First-principles data

crystal, symmetry, case, functional, result, measured
Ti2NF2Cl, Pmmm, -, SevenNet-0 (machine-learned potential), GH 53.87 GPa; E_VRH 141.2 GPa; Poisson's ratio (Voigt–Reuss–Hill average) 0.311; vL (polycrystal) 7.268 km/s; polycrystalline transverse sound velocity 3.810 km/s; Debye temperature derived from elastic moduli 530.7 K, -
ordered W₀.₅Mo₀.₅Te₂, P2₁/m, under +4.5% shear between [010] and [001], PBE, N(E) within ~0.4 eV of EF 0.332 states/eV per atom, -
Lu2Mn2O7, Fd-3m, -, r²SCAN+rVV10, total magnetic moment per atom 0.55 μB/atom, "saturation moment per atom 0.4727 μB (powder, 5 K, magnetization versus field)"
cubic aluminum antimonide, -, -, TPSS, theoretical band gap Eg 1.32 eV, band gap 1.6 eV (300 K)